First-principles data

CsZnI₃ [Cmc2₁, orthorhombic] by PBEsol+D3(BJ) (remark: doubtful: it relaxed to a cell whose proportions differ from the given one's by over 8%) => volume 37.9 Å³ per atom
chalcopyrite ZnSnN₂, +0.5% (001) biaxial strain by M06-SX => volume 13.4 Å³ per atom
rock-salt SnSe by DFT-LDA => volume 25.6 Å³ per atom; vs measured: volume = 27.27 Å³/atom (diffraction)
Cs₂BaSn₂Te₄ [C2/m, monoclinic] by GGA-PBEsol => volume 40.7 Å³ per atom
Ti₃Mn [Immm, orthorhombic] by GGA-PBEsol => volume 14.7 Å³ per atom
KRb3Sr4Bi4 [I4mm], +2.4% biaxial strain in the (001) plane by GGA-PBEsol => volume 47.1 Å³ per atom
ordered Cd₀.₃₇₅Zn₀.₆₂₅S₀.₇₅Se₀.₂₅ [P3m1, trigonal] by r²SCAN => volume 22.4 Å³ per atom
LaInSi2 [P-3m1], -3% biaxial strain in the (11-20) plane by PET-OMAD-S (machine-learned potential) => volume 22.2 Å³ per atom
Lu₂CN₂O₂ [P6₃/mmc, hexagonal] by r²SCAN => volume 13.1 Å³ per atom
tetragonal Fe₂B [I4/mcm, tetragonal], at 8 GPa by HSE => volume 9.1 Å³ per atom; vs measured: Fe2B (I4/mcm) at ambient pressure: volume = 9.24 Å³/atom (diffraction)
Hf2Nb2Al3 [P6/mmm] by r²SCAN => volume 17.9 Å³ per atom
Au2CdSnSe4 [I-42m] by r²SCAN+D3(BJ) => volume 27.2 Å³ per atom